Simulation summary

[r2SCAN] wurtzite InAs (P6_3mc, #186), (10-10) facet, t_film = 3.7 Å: CBM depth below vacuum = 3.55 eV; vs measured: InAs (F-43m): electron affinity 4.9 eV
[r2SCAN+D4] orthorhombic As, isolated sheet, 1-layer slab: CBM depth below vacuum = 3.85 eV
[LDA] orthorhombic GeS (Pnma, #62), isolated sheet, 2-layer: CBM depth below vacuum = 3.89 eV; vs measured: GeS (Pnma): electron affinity 4.11 eV (photoemission ionisation energy minus band gap)
[PBE] ordered CdS0.5Se0.5 (P3m1, #156), (11-20) facet, t_film = 4.3 Å: CBM depth below vacuum = 3.79 eV
[PBE+D4] InGa2AsSb2 (P3m1, #156), (11-20) facet, t_film = 6.5 Å: CBM depth below vacuum = 4.47 eV
[PW91] In2GaAs3 (I-4m2, #119), (100) facet, t_film = 6.3 Å: CBM depth below vacuum = 4.63 eV
[rev-vdW-DF2] MoSeTe (C2/m, #12), isolated sheet, 2-layer: CBM depth below vacuum = 4.19 eV
[WC] ilmenite ZnSnO3, (0001) facet, t_film = 4.8 Å: CBM depth below vacuum = 4.08 eV
[LDA] SnGe (R-3m), (11-20) surface, 6.4 Å film, hydrogen-capped: CBM depth below vacuum = 3.99 eV
[PBEsol] cubic double perovskite Ba2YNbO6, (110) facet, t_film = 8.9 Å: CBM depth below vacuum = 3.00 eV
[PBE] Cs2PdI6 (I4/mmm, #139), (100) facet, t_film = 18.5 Å: CBM depth below vacuum = 5.40 eV
[HSEsol] SnSi2Ge3 (I-4m2, #119), (100) facet, 6.1 Å layer with hydrogen surface passivation: CBM depth below vacuum = 3.28 eV